| formula | symmetry | system | observed | theory | remark | result |
|---|---|---|---|---|---|---|
| NaTi2Cl6 | P-31m | - | - | SevenNet-0 (machine-learned potential) | - | Hill shear modulus 3.55 GPa; Hill-averaged Young's modulus 9.96 GPa; elastic modulus C11 25.30 GPa; elastic modulus C12 18.65 GPa; elastic modulus C13 12.16 GPa; elastic modulus C33 22.44 GPa |
| orthorhombic NiFe₃ | #65 | - | - | vdW-DF-cx | - | E_f 0.02 eV atom⁻¹ |
| Sn2Ge2SeTe3 | Pm | -0.8% uniaxial strain along [010] | - | r2SCAN+rVV10 | - | lattice parameter along the a axis 4.726 Å; lattice parameter b 4.160 Å; unit-cell parameter c 11.85 Å; ρ_calc 6.019 g cm⁻³; ⟨dNN⟩ 2.722 Å; shortest bond length from Ge to its first coordination sphere 2.515 Å |
| trigonal Sr₆SbP₅ | #157 | - | - | DFT (r2SCAN) | - | E_f -1.19 eV atom⁻¹ |
| rhombohedral HfPbS₃ | #161 | -2.4% biaxial strain in the (0001) plane | unstrained HfPbS3 (Pnma): volume = 23.40 Å³/atom (diffraction) | DFT-PBEsol | - | cell volume per atom 22.9 Å³/atom |
| Lu3O4I | P4/mmm | - | - | DFT-PBEsol | without LO-TO splitting | ω_max(Γ) 556 cm-1 |
| Ag2AlGaO4 | P2/m | - | - | DFT-PBEsol | - | elastic Debye temperature θD 426.5 K |
| trigonal Nb₂FeCa₃O₉ | #164 | at 3 GPa | - | DFT-PBEsol | - | cell volume per atom 12.0 Å³/atom |
| tetragonal NiCdOS | #129 | - | - | MS2 | doubtful: it includes the strain energy of another functional's geometry | E_f -0.57 eV atom⁻¹ |
| tetragonal PdTa₂Si₂ | #127 | - | - | DFT (r2SCAN) | - | E_f -0.48 eV atom⁻¹ |
| tetragonal IrMn₄Ta₅ | #123 | +2.4% uniaxial strain along [110] | - | PET-OMat-S (machine-learned potential) | - | cell volume per atom 14.9 Å³/atom |
| rhombohedral BiTlLiK | #160 | - | - | DFT-PBEsol | without LO-TO splitting | ω_max(Γ) 331 cm-1 |
| Co4AgRu5 | P4/mmm | +2% uniaxial strain along [100], other dimensions held | - | hybrid DFT (HSE06) | - | average DOS within approximately ±0.2 eV of the Fermi level 0.420 states/eV per atom; spin polarisation near the Fermi level -15.00 %; maximum spin magnetic moment on a single atom 2.210 μB |
| tetragonal Ni₂MnNb | #139 | on the lattice of MoMnNi2 | - | DFT-PBEsol | - | polycrystalline P-wave velocity 6.545 km s⁻¹; S-wave velocity of the polycrystalline material 3.388 km s⁻¹; elastic Debye temperature θD 497.9 K |
| Sc2PdCu | Fm-3m | - | - | hybrid DFT (HSE06) | - | compression modulus 103 GPa |
| Mn2O3 | R-3 | - | Mn2O3 (Pbca): ordered moment = 3.1 μB (for Mn, 2 K, neutron powder diffraction) | hybrid DFT (HSE06) | - | maximum spin magnetic moment on a single atom 4.673 μB |
| Co2VSi2 | I4/mmm | - | - | WC | - | average DOS within approximately ±0.2 eV of the Fermi level 0.703 states/eV per atom |
| AlB2-type vanadium diboride | - | -0.8% biaxial strain in the (0001) plane | unstrained VB2 (P6/mmm): volume = 7.93 Å³/atom (295 K, diffraction) | LAK | - | cell volume per atom 7.8 Å³/atom |
| In2BiTe | R-3m | - | - | DFT (LDA) | - | cell volume per atom 28.3 Å³/atom |
| SrCrF4 | I4/mcm | spins ferromagnetic | - | TASK | - | calculated band-gap energy 2.56 eV |
| orthorhombic ordered W₁.₅Mo₀.₅Si | #42 | +2% uniaxial strain along [100] | - | DFT (r2SCAN) | - | longest W–X distance (X = first-shell neighbor) 3.161 Å; mean strain normal to the load axis -0.543 % |
| tetragonal ZnLiRbTe₂ | #119 | - | - | DFT-PBEsol | - | conduction-band effective mass 0.16 m0 |
| monoclinic MoVTa₃C₅ | #8 | - | - | DFT-PBEsol | - | calculated band-gap energy 0.00 eV |
| rhombohedral Co₃MnHf₂ | #166 | -1% biaxial strain in the (0001) plane | - | OFR2 | - | calculated band-gap energy 0.00 eV |